When FrAgS (space group Cmcm) is calculated with DFT-r2SCAN, the ε_s is 8.1. When Al4NP2As (space group Pmm2) (uniaxial strain ∥ [001]: +1%, transverse dimensions constant) is calculated with DFT-PBEsol (remark: doubtful), the ε_s is 13.0. We ran DFT-PBEsol on Sr2SeH2 (space group I4/mmm) and found that its ε_s is 12.7. When Fr2TlInCl6 (space group Fm-3m) is calculated with DFT-r2SCAN, the ε_s is 11.7. We ran DFT-r2SCAN on Cu2ZnI3Cl (space group Cm) and found that its ε_s is 6.7. When LaY2LuO6 (space group P3m1) is calculated with DFT-PBEsol, the ε_s is 21.9. We ran r2SCAN+D3(BJ)-ATM on Na2Ag2Cl3Br (space group P4/mmm) and found that its ε_s is 9.0. We ran DFT-PBEsol on Na4BaAs2 (space group R-3m) (remark: doubtful) and found that its ε_s is 23.6. We ran DFT-r2SCAN on Ba2InAlO5 (space group Imma) and found that its ε_s is 14.7. We ran DFT-PBEsol on SrSiNb2O8 (space group C2/m) and found that its ε_s is 10.5. When AuInS2 (space group R-3m) is calculated with DFT-PBEsol (remark: doubtful), the ε_s is 11.8. When FrRb2Ag3Bi2 (space group R-3m) is calculated with DFT-r2SCAN, the ε_s is 12.6. When cubic ZnSe (uniaxial strain ∥ [001]: -3%) is calculated with DFT-PBEsol (remark: doubtful), the ε_s is 10.3. In experiments on unstrained ZnSe (sphalerite, F-43m), the static permittivity is 9.12 (single crystal, free (constant stress)). We ran DFT-PBEsol on NaLi2BiBr6 (space group R-3) (biaxially strained by +1.5% in the (0001) plane) and found that its ε_s is 11.0. We ran DFT-PBEsol on NaGaGeSeS3 (space group P1) and found that its ε_s is 8.5. When ZnGeO3 (space group Amm2) (uniaxial strain ∥ [010]: +2.4%) is calculated with DFT-r2SCAN, the ε_s is 6.6. We ran PBEsol+D3(BJ)-ATM on K3H2F (space group P-3m1) and found that its ε_s is 6.5. When Cd2Zr3O8 (space group C2/m) (uniaxial strain ∥ [001]: -1.6%) is calculated with DFT-PBEsol, the ε_s is 18.9. We ran DFT-PBEsol on beta-AgAlO2 (uniaxial strain ∥ [001]: +4.5%) (remark: doubtful) and found that its ε_s is 10.5. We ran DFT-r2SCAN on Ba2LaNbO6 (space group C2/m) (uniaxial strain ∥ [010]: +2%) and found that its ε_s is 58.1. In experiments on unstrained Ba2LaNbO6 (C2/m), the static permittivity is 45 (Hakki-Coleman resonator). We ran DFT-PBEsol on SrBa2PbTeSe3 (space group Pm) and found that its ε_s is 24.7. When SrSnS3 (space group Pnma) is calculated with DFT-PBEsol (remark: doubtful), the ε_s is 30.7. When Ba2ScAuO6 (space group Fm-3m) is calculated with DFT-r2SCAN, the ε_s is 22.9. We ran DFT-r2SCAN on alpha-quartz GeO2 (space group P3_121) and found that its ε_s is 5.9. When GeO2 (P42/mnm) is measured, the static permittivity is 14.5 (single crystal, in the basal plane, infrared reflectance). When BaPdO3 (space group P6_3mc) is calculated with DFT-r2SCAN, the ε_s is 15.0. When Cd2SeS (space group Cmmm) is calculated with DFT-r2SCAN, the ε_s is 8.9. When CsKOsO4 (space group I-4) is calculated with DFT-r2SCAN, the ε_s is 4.7. We ran DFT-PBEsol on BaLu2Se4 (space group Fd-3m) and found that its ε_s is 13.8. We ran DFT-PBEsol on ScVO4 (space group Cmcm) and found that its ε_s is 14.4. When CaO (space group P6_3/mmc) ((0001) biaxial strain, ε_∥ = +1.5%, ε_⊥ = 0) is calculated with r2SCAN+D4, the ε_s is 13.6. In the lab, unstrained CaO (Fm-3m) shows a static permittivity of 11.8 (283 K, dielectric measurement at 2 MHz). We ran DFT-r2SCAN on SrCaSc4O8 (space group F-43m) and found that its ε_s is 17.6. When CsRbSn2O3 (space group R-3m) (at 3 GPa) is calculated with DFT-r2SCAN (remark: doubtful), the ε_s is 8.5.